full-Heusler Co2FeSi, biaxial ε_∥ = -0.5%, (001) plane by DFT-PBE → mean magnitude of the group velocity on the Fermi surface 2.907 10⁵ m/s, largest atomic spin magnetic moment 2.831 μB [measured: unstrained Co2FeSi (L2_1 full Heusler, Fm-3m): ordered moment 2.6 μB (for Fe, 300 K, XMCD at L2)]
PbLa3 in Pm-3m, no. 221 by DFT-PBEsol (remark: doubtful) → mean magnitude of the group velocity on the Fermi surface 3.180 10⁵ m/s
NiPdFe2 in P4/mmm, no. 123, biaxial ε_∥ = -1.5%, (001) plane by vdW-DF-C09 (remark: doubtful) → mean magnitude of the group velocity on the Fermi surface 4.783 10⁵ m/s
MnTe in P63/mmc, +1% biaxial strain in the (0001) plane by WC → mean magnitude of the group velocity on the Fermi surface 3.235 10⁵ m/s, largest atomic spin magnetic moment 3.781 μB [measured: MnTe (P63/mmc): ordered moment 4.62 μB (for Mn, at 2 K, by neutron diffraction, on a single crystal)]
TiCo2Be in Fm-3m by DFT (LDA) → mean magnitude of the group velocity on the Fermi surface 3.444 10⁵ m/s
TiS2 in P-3m1, no. 164, biaxial ε_∥ = +1.5%, (0001) plane by LDA (VWN) → mean magnitude of the group velocity on the Fermi surface 3.185 10⁵ m/s
SiGe in P63/mmc, no. 194 by DFT-r2SCAN → mean magnitude of the group velocity on the Fermi surface 12.11 10⁵ m/s, ΔE relative to P-6m2 453.5 meV per atom
InCuPt2 in P4/mmm, no. 123, -2% [100] uniaxial strain by PW91 (remark: doubtful) → mean magnitude of the group velocity on the Fermi surface 5.794 10⁵ m/s
CuCaOS in Pmmm, no. 47 by DFT (LDA) → mean magnitude of the group velocity on the Fermi surface 5.868 10⁵ m/s
IrRu3 in Pmm2, no. 25, biaxial ε_∥ = +1.5%, (001) plane by DFT-PBE (remark: doubtful) → mean magnitude of the group velocity on the Fermi surface 5.160 10⁵ m/s
AuPd in R-3m, no. 166 by TPSS → mean magnitude of the group velocity on the Fermi surface 5.209 10⁵ m/s
hcp Ag in P63/mmc by PW91 (remark: doubtful) → mean magnitude of the group velocity on the Fermi surface 13.60 10⁵ m/s
As in Pm-3m, no. 221 by WC (remark: doubtful) → mean magnitude of the group velocity on the Fermi surface 16.64 10⁵ m/s
HfN in P63/mmc, no. 194 by TPSS (remark: doubtful) → mean magnitude of the group velocity on the Fermi surface 5.058 10⁵ m/s
Ni2ZnCu in Fm-3m by DFT-PBEsol → mean magnitude of the group velocity on the Fermi surface 6.001 10⁵ m/s, Hill shear modulus 63.43 GPa, Hill Young's modulus E_H 170.7 GPa, elastic constant C11 208.8 GPa, elastic constant C12 171.3 GPa, elastic constant C44 134.4 GPa
Ru2TaTi in Fm-3m, no. 225 by SCAN → mean magnitude of the group velocity on the Fermi surface 3.468 10⁵ m/s
SnInCu2 in P4/mmm, no. 123, with the lattice vectors of Ag2InSn by DFT-PBE → mean magnitude of the group velocity on the Fermi surface 10.70 10⁵ m/s
simple cubic Bi in Pm-3m by DFT-PBE (remark: doubtful) → mean magnitude of the group velocity on the Fermi surface 15.88 10⁵ m/s
TiN in P63/mmc, no. 194 by revTPSS (remark: doubtful) → mean magnitude of the group velocity on the Fermi surface 3.787 10⁵ m/s
L12 NiAu3 by DFT-PBE → mean magnitude of the group velocity on the Fermi surface 4.445 10⁵ m/s, Hill shear modulus 26.04 GPa, Hill Young's modulus E_H 74.05 GPa, elastic constant C11 170.3 GPa, elastic constant C12 151.2 GPa, elastic constant C44 49.58 GPa
LiPt3 in Pm-3m, no. 221 by PW91 (remark: doubtful) → mean magnitude of the group velocity on the Fermi surface 4.873 10⁵ m/s
NbTaAsP in Imm2, no. 44, +3% (010) biaxial strain, out-of-plane dimension fixed by DFT-PBE → mean magnitude of the group velocity on the Fermi surface 3.206 10⁵ m/s
Mo2Ni in I4/mmm, no. 139, with the lattice vectors of TiMo2 by DFT-PBE (remark: doubtful) → mean magnitude of the group velocity on the Fermi surface 1.946 10⁵ m/s
Sn2PtGd in P4/mmm, no. 123 by WC (remark: doubtful) → mean magnitude of the group velocity on the Fermi surface 5.641 10⁵ m/s
WAs in P63mc, no. 186 by DFT-r2SCAN (remark: doubtful) → mean magnitude of the group velocity on the Fermi surface 3.717 10⁵ m/s
PdGe in P63/mmc, no. 194 by DFT-PBEsol (remark: doubtful) → mean magnitude of the group velocity on the Fermi surface 6.578 10⁵ m/s
Te in Pmma, no. 51 by r2SCAN+rVV10 (remark: doubtful) → mean magnitude of the group velocity on the Fermi surface 11.93 10⁵ m/s
Ce2TeS in P4/mmm, +0.5% biaxial strain in the (100) plane by DFT-PBEsol → mean magnitude of the group velocity on the Fermi surface 0.988 10⁵ m/s, largest atomic spin magnetic moment 0.696 μB, E_strain 0.586 meV per atom, mean in-plane stress σ_∥ (positive = tensile) 0.645 GPa
delta′-NbN by MS2 (remark: doubtful) → mean magnitude of the group velocity on the Fermi surface 4.572 10⁵ m/s
Cu in Fm-3m, -1% biaxial strain in the (001) plane by DFT-r2SCAN → mean magnitude of the group velocity on the Fermi surface 11.58 10⁵ m/s
Zn2SSe in R-3m, no. 166, with the lattice vectors of Sn2SSe by DFT-r2SCAN → mean magnitude of the group velocity on the Fermi surface 2.953 10⁵ m/s
Ni3Pt in Pm-3m, on the lattice of Ni3Fe by DFT-PBEsol (remark: doubtful) → mean magnitude of the group velocity on the Fermi surface 2.504 10⁵ m/s, spin polarization near the Fermi level -55.25 %